Simulation summary

YTaO4 (C2/m)
functional: GGA-PBEsol
calculated smallest direct gap: 4.405 eV
measured: YTaO4 (C2/c): band gap = 5.0 eV (transmittance)